Calculated properties

Formula, Space group, System, Functional, Remark, Result, lab value
orthorhombic C2H2N2O, Pnma, at 2 GPa, r²SCAN+D3(BJ), -, calculated Eg 4.1 eV, -
trigonal Ga5AlP4Sb2, P3m1, -, HSE, -, calculated direct band gap 0.162 eV, -
monoclinic Cd3Zn2Se3TeS, Cm, -, GLLB-SC, -, me* 0.10 m_e, -
monoclinic PtI2Br, C2/c, -2% biaxial strain in the (001) plane, r²SCAN0, -, calculated direct band gap 1.830 eV, -
orthorhombic PbTiO3, Amm2, -, MGGAC, -, me* 0.88 m_e, -
orthorhombic Co2O, Pnnm, on the lattice of Co2N, HSE12, -, magnetic moment per atom 1.4 μB/atom, -
trigonal SrRuTeO6, P312, -0.75% biaxial strain in the (0001) plane, LDA, -, magnetic moment per atom 0.2 μB/atom, -
cubic HfScIr2, Pm-3m, -, LDA, -, density of states within about 0.4 eV of the Fermi energy 0.708 states/eV per atom, -
trigonal Ti3VC2P2, P-3m1, -, r²SCAN, -, density of states within about 0.4 eV of the Fermi energy 0.427 states/eV per atom, -
RhCo, R-3m, -, r²SCAN, -, density of states within about 0.2 eV of the Fermi energy 1.028 states/eV per atom; mean Fermi velocity ⟨vF⟩ 4.210 10⁵ m/s; spin polarization ratio near the Fermi energy -62.70 %; largest local magnetic moment (spin contribution) 2.112 μB, -
tetragonal Mo2Co, I4/mcm, "-2.25% uniaxial strain along [110], other dimensions held", GGA-PBEsol, -, density of states within about 0.2 eV of the Fermi energy 1.055 states/eV per atom; E_strain 9.515 meV per atom; σ_uniaxial (tensile > 0) -10.33 GPa, -
famatinite Cu3SbS4, -, +0.5% uniaxial strain along [001], r²SCAN, -, mean transverse strain ε_trans -0.188 %, -
monoclinic CaAu2GeS2Se2, C2, -, rev-vdW-DF2, -, hole effective mass mh* harmonically averaged over directions 0.614 m_e, -
orthorhombic CaB2O4, Cccm, -, HSE, -, calculated Eg 7.4 eV, -
monoclinic C2H7NS, Cc, at 3 GPa, HSE06+D3, doubtful: two programs disagree under rVV10, b lattice parameter 8.250 Å; unit cell dimension c 8.775 Å, "C2H7NS (Cc): a = 5.187, b = 9.311, c = 8.847 Å (193 K, X-ray diffraction, on the paper's own axes)"
rhombohedral W5Al2C3, R-3m, -1.5% biaxial strain in the (11-20) plane, PET-MAD-S 1.6 (machine-learned potential), -, E_strain 8.011 meV per atom; avg. in-plane stress (+ = tension) -6.898 GPa, -